DFT results

Cr3TaCN3 (space group P3m1) by GGA-PBE (remark: doubtful: it includes the strain energy of another functional's geometry) -> formation enthalpy -0.43 eV/atom
CdHgTe2 (space group P3m1), P3m1 order with 38% unlike pairs by PET-MAD-S 1.6 (machine-learned potential) -> formation enthalpy -0.39 eV/atom
Re2SeTe3 (space group P3m1) by PET-OMat-S (machine-learned potential) (remark: doubtful: it includes the strain energy of another functional's geometry) -> formation enthalpy 0.14 eV/atom
Be2Hf2AlSb (space group P-6m2) by rVV10 (remark: doubtful: it includes the strain energy of another functional's geometry) -> formation enthalpy -0.09 eV/atom
Ti3Hf3N8 (space group Imm2) by r²SCAN -> formation enthalpy -1.69 eV/atom
MgZnGe2O6 (space group R3) by revPBE (remark: doubtful: it includes the strain energy of another functional's geometry) -> formation enthalpy -1.63 eV/atom
Ti3B2Si (space group P63/mmc) by GGA-PBE -> formation enthalpy -0.44 eV/atom
Ge3Zn5O8 (space group Pm) by MACE-MPA-0+D3(BJ) (machine-learned potential) -> formation enthalpy -1.37 eV/atom
ordered HfGe0.5Sn0.5 (space group R3m) by GGA-PBEsol -> formation enthalpy -0.01 eV/atom
C15 ZrMn2, spin-polarized, FM by r²SCAN (remark: doubtful: it includes the strain energy of another functional's geometry) -> formation enthalpy 0.00 eV/atom [experiment: ZrMn2 (P63/mmc): formation enthalpy = -74.1 kJ/mol (powder, high-temperature direct synthesis calorimetry)]
IrCuGe2 (space group Pnnm) by r²SCAN (remark: doubtful: it includes the strain energy of another functional's geometry) -> formation enthalpy -0.16 eV/atom
TaMo3N4 (space group P2/m) by r²SCAN -> formation enthalpy -0.67 eV/atom